According to DFT (LDA), L10 MgIn has a volume of 22.4 Å³/atom. As measured, it has a volume of 23.03 Å³/atom (diffraction).
According to DFT (PBEsol), ferroelectric LiTaO3(11-20) surface (10.3 Å film) has a mean distance to the nearest neighbour of 1.897 Å, a distance between the film's outermost nuclei of 9.694 Å and a shortest distance between two atoms of 1.795 Å.
At the DFT (PBE) level, a neutral lead antisite on the tellurium site (PbTe) in trigonal Pb3SeTe2 [P-3m1] (24-atom cell) shows a mean outward shift of the defect site's first shell of neighbours of -0.008 Å and a largest shift of a host atom of 0.068 Å.
At the DFT (LDA) level, monoclinic TiNb2Al9(100) surface [C2/m] (6.8 Å film) shows a work function of 4.53 eV.
At the PET-OMat-S (machine-learned potential) level, HfTiNbN3 [Imm2] shows a bulk modulus of 267 GPa.
At the AM05 level, rhombohedral Ag3TeS3Cl [R3m] shows a formation energy of -0.11 eV/atom.
At the DFT (PBEsol) level, orthorhombic CrB(001) surface (21.7 Å film) shows a surface energy of 4.33 J/m2.
According to DFT (PBEsol), monoclinic ZrTiO4(010) surface [P21/m] (7.2 Å film) has an electron affinity of 3.84 eV.